First-principles data

Rh2NiPtPb8 (P422) / PBE / calculated band gap: 0.00 eV
SiGe (Cm), B substituting for Si (site 4 of 5), 1 in 15 / PW91 (remark: doubtful: it includes the strain energy of another functional's geometry) / substitution energy: 0.78 eV
CuPt-type InGaAs2, (11-20)-oriented surface, 6.2 Å film / PBEsol / calculated smallest direct gap: 0.638 eV [expt.: bulk Ga0.5In0.5As (alloy, F-43m): band gap = 0.81 eV]
trigonal LaY2LuO6 (P3m1, No. 156), (11-20)-oriented surface, 3.7 Å film / PBEsol / electron affinity: 1.71 eV
rhodium(III) sulfide, film with its surfaces parallel to the (0001) planes, about 8 Å thick, with In for the outermost Rh / rSCAN / ionization potential: 5.67 eV
rhombohedral scandium aluminate (R3c, No. 161), (11-20)-oriented surface, 10.2 Å film / PBE / ionization potential: 6.69 eV
monoclinic NbVO5 (Cc, No. 9), nitrogen-for-oxygen substitution (N_O) (site 5 of 5), 10% N / HSE06 / calculated gap between filled and empty levels: 1.442 eV / net spin moment of the cell: 1 μB / largest spin moment on one atom: 0.564 μB
monoclinic Hf3SSe5 (Cm, No. 8), neutral hafnium vacancy (VHf) (next to 1 S and 5 Se), 27-atom cell, from the pure elements / PET-OMAD-S+D3(BJ) (machine-learned potential) / formation energy: 7.07 eV
monoclinic Ti4Ru2C3N3 (Pm, No. 6) / PBE (remark: doubtful) / density of states within about 0.4 eV of the Fermi level: 0.372 states/eV per atom
CdHgSSe (R3m), neutral S-on-Se antisite, 28-atom cell, from the pure elements / PET-OMat-S (machine-learned potential) / formation energy: 0.06 eV
wurtzite indium nitride (P6_3mc, No. 186), (10-10)-oriented surface, 12.3 Å film / r2SCAN (remark: doubtful: it includes the strain energy of another functional's geometry) / surface energy: 1.46 J/m²
rhombohedral MgZnO2 (R3m, No. 160), (11-20)-oriented surface, 9.7 Å film / HSE06@PBE / calculated smallest direct gap: 3.712 eV [expt.: MgZnO2 (alloy, P63mc): band gap = 4.5 eV (film)]
Hg (P6/mmm), (11-20) surface, 11.2 Å film / PBE / surface energy: 0.10 J/m²
trigonal PbSi5Ge6 (P3m1, No. 156), gallium-for-silicon substitution (GaSi) (site 3 of 5), 5% Ga / PBEsol / density of states within about 0.4 eV of the Fermi level: 0.102 states/eV per atom
VMoN2 (P-3m1), (10-10) surface, 4.9 Å film / PBE / surface energy: 1.96 J/m²
tetragonal magnesium tantalate (P4_2/mnm, No. 136), niobium-for-tantalum substitution (NbTa), 1 in 8 / HSE06@PBE / calculated widest gap near the Fermi level: 4.542 eV / calculated gap between filled and empty levels: 4.542 eV [expt.: MgTa2O6 (P42/mnm): optical gap = 4.28 eV (at an unstated temperature, from the absorption edge in transmission, on a single crystal)]